r2SCAN predicts that B2 IrAl in Pm-3m, no. 221 has a cell volume per atom of 13 Å3/atom.
PBE gives HfZrCN in P4/mmm, no. 123 a mean density of states in a window of roughly ±0.2 eV centred on EF of 0.238 states/eV per atom, a ⟨vF⟩ of 8.469 10⁵ m/s, a ħω_p (directional average) of 6.162 eV, a free-carrier plasma energy in the ab plane of 6.031 eV, an ωp ∥ c of 6.416 eV and an orientation-averaged ρλ product of 11.49 10⁻¹⁶ Ω m².
LDA gives L12 Pt3Pb in Pm-3m (remark: without LO-TO splitting) a highest-frequency Γ mode without LO–TO splitting of 162 cm^-1.
HSE06@PBE gives MgAl₂O₄ spinel (uniaxial strain ε = -1% along [001]) a calculated minimum direct band gap of 7.101 eV.
PBEsol gives HfO2 in I41/amd (on the lattice of TiO2) a static εr of 15. Experimentally, unstrained HfO2 (phase not stated) has a static permittivity of 25 (bulk value).
PBEsol gives AgAl in P-6m2, no. 187 a C13 of 77.33 GPa, a C33 of 197.6 GPa, a C44 of 34.07 GPa, a polycrystalline Poisson's ratio ν (Hill average) of 0.347, a longitudinal sound velocity vl (polycrystalline) of 4.726 km/s and a transverse acoustic velocity vT in polycrystalline form of 2.288 km/s.
WC predicts that MgO in Fm-3m, no. 225 has a cell volume per atom of 9 Å3/atom. As measured, it has a volume of 9.35 Å³/atom (300 K, diffraction).
PBE predicts that ordered MoSb₀.₅P₀.₅ in P-6m2, no. 187 has a heat of formation of -0.2 eV atom⁻¹.
vdW-DF-C09 gives Mg2SiO4 in Fd-3m (remark: doubtful) a hole effective mass (harmonic mean over directions) of 6.830 m0.
HSE06@PBE predicts that KYS₂ in R-3m, no. 166 has a calculated energy gap of 3.4 eV. In the lab, KYS2 (R-3m) shows a band gap of 4.01 eV (doped, band edge in photoluminescence excitation).
PBEsol predicts that LuH2 in Fm-3m (on the lattice of LaH2) has a ⟨dNN⟩ of 2.421 Å and an average Lu-site bond length (8 nearest neighbors) of 2.421 Å.
r2SCAN predicts that body-centered cubic Li has an intrinsic resistivity at 300 K of 10 μΩ cm. Measurements on it find a resistivity of 9.3 μΩ cm (293 K).
PBEsol on HSE06 bands with spin–orbit coupling predicts that ordered Sc₀.₅Al₀.₅N in R-3m, no. 166 (remark: doubtful) has a directionally averaged electron mobility at room temperature of 517.9 cm²/(V s), a basal-plane electron mobility at room temperature of 504.4 cm²/(V s), a μe along c at room temperature of 544.7 cm²/(V s), a p-type carrier mobility at room temperature (orientational average) of 326.8 cm²/(V s), a hole mobility perpendicular to the c axis at room temperature of 179.3 cm²/(V s) and a mobility of holes in the c direction at room temperature of 621.7 cm²/(V s).
rigid-ion Morse (force field) predicts that anatase-type SnO₂ has a total energy with respect to the rutile-type structure of 98.98 meV per atom.
r2SCAN gives rock-salt HfC in Fm-3m, no. 225 (under +1.5% shear between [001] and [110]) a lowest optical-branch frequency at the BZ center (negative for an imaginary mode) of 415.2 cm^-1.
HSE06@PBE predicts that w-BN in P6₃mc, no. 186 (-3.6% equibiaxial strain in (10-10)) has a calculated minimum direct band gap of 9.318 eV. When BN (hexagonal (layered), P63/mmc) is measured, the smallest direct gap is 6.42 eV (film, 300 K, photocurrent excitation spectroscopy).